Ta5Pd2 [I4/mmm] | MS1 | electronic DOS in a window of about ±0.2 eV centered on the Fermi energy 0.821 states/eV per atom
Ca4PSe2Cl [I4/mmm] | MACE-MPA-0 (machine-learned potential) | elastic modulus C44 23.06 GPa | Poisson's ratio (Voigt–Reuss–Hill average) 0.233 | longitudinal wave speed cL in a polycrystal 5.161 km s⁻¹ | transverse wave speed cT in a polycrystalline solid 3.044 km s⁻¹ | elastic Debye temperature θD 338.5 K
Ta2Nb2MoP5 [P-6m2], uniaxial strain ε = -0.75% along [11-20] | PBEsol | atomic volume 15.2 Å3/atom
TiZn2Al5 [C2/m], +1% (010) biaxial strain | PBEsol | atomic volume 15.9 Å3/atom
Y2GaAl4Si [Amm2], +0.75% (001) biaxial strain | LDA | electronic DOS in a window of about ±0.2 eV centered on the Fermi energy 0.257 states/eV per atom
Ge4P5N3 [R3], on the lattice of Sn4P5N3 | OFR2 | electronic DOS in a window of about ±0.4 eV centered on the Fermi energy 0.323 states/eV per atom
Ta3V7FeAl [P3m1] | PBEsol | formation energy -0.14 eV atom⁻¹
Cu2HfTe3 [C2/m], uniaxial strain ε = -3.6% along [100] | BEEF-vdW | atomic volume 25.3 Å3/atom [lab value: unstrained Cu2HfTe3 (C2/m): volume = 24.42 Å³/atom (diffraction)]
Ti3Sn [Pm-3m] | PBEsol | atomic volume 17.4 Å3/atom
Pd7Cu2 [C2/m] | r2SCAN | unit-cell parameter a 11.58 Å | b lattice parameter 3.841 Å | cell parameter along the c axis 6.065 Å | volumetric mass density 11.31 g/cm^3 | average nearest-neighbor distance 2.658 Å | conventional unit cell angle β 108.4 deg
LiCaH3 [Pm-3m] | PBEsol | direction-averaged hole mass mh (harmonic mean) 0.254 m₀ | Hill-averaged shear modulus GH 56.68 GPa | VRH Young's modulus 123.9 GPa | elastic modulus C11 137.5 GPa | elastic modulus C12 7.26 GPa | elastic modulus C44 51.65 GPa
ordered Mo0.5W0.5B2 [R3m] | r2SCAN | volumetric mass density 9.776 g/cm^3 | average nearest-neighbor distance 1.935 Å
Cs4Na2SbP [P-6m2] | r2SCAN0 | calculated minimum vertical band gap 1.759 eV
Cr2PdTe6 [P-31m], uniaxial strain ε = +1% along [11-20] | PBEsol+DMFT | calculated band gap Eg 0.00 eV
Ba2CaUO6 [Fm-3m] | MACE-MPA-0 (machine-learned potential) | Hill-averaged shear modulus GH 47.35 GPa | VRH Young's modulus 122.2 GPa | elastic modulus C11 171.0 GPa | elastic modulus C12 60.14 GPa | elastic modulus C44 42.62 GPa | Poisson's ratio (Voigt–Reuss–Hill average) 0.290
CB4Cl6O [R3m], at p = 1 GPa | LDA | conduction-band effective mass 3.06 m₀
C8H12O4 [P-1], at p = 4 GPa | PET-OMat-S+D3(BJ) (machine-learned potential) | atomic volume 6.9 Å3/atom [lab value: C8H12O4 (P-1) at ambient pressure: volume = 8.83 Å³/atom (296 K, diffraction)]
lithium gallium nitride [Ia-3] | r2SCAN | calculated minimum vertical band gap 3.072 eV [lab value: optical gap = 4.15 eV (Li3AlN2 type, 298 K, optical absorbance and photoacoustic)]
Ti5Co2 [C2/c], uniaxial strain ε = +2% along [010] | HSE06 (remark: doubtful: the average over energy may be far from the value at the Fermi level itself, and can even change the other way) | electronic DOS in a window of about ±0.4 eV centered on the Fermi energy 0.423 states/eV per atom
CsKCa2Sb2 [P4mm] | WC (remark: doubtful) | conduction-band effective mass 0.23 m₀
cubic cesium lead tribromide [Pm-3m], uniaxial strain ε = -0.5% along [110] | LDA | direction-averaged hole mass mh (harmonic mean) 0.105 m₀ | E_strained − E_unstrained 0.046 meV/atom | σ_uniaxial (tensile > 0) -0.063 GPa [lab value: unstrained CsPbBr3 (Pnma): hole mass = 0.24 m_e (single crystal, angle-resolved photoelectron spectroscopy)]
TiTa2Se4 [C2/m] | r2SCAN | atomic volume 20.0 Å3/atom
Ca3FeNb2O9 [P-3m1], at 3 GPa | r2SCAN | atomic volume 12.2 Å3/atom
Cs2LiScCl6 [Fm-3m] | evGW@r2SCAN | calculated minimum vertical band gap 8.541 eV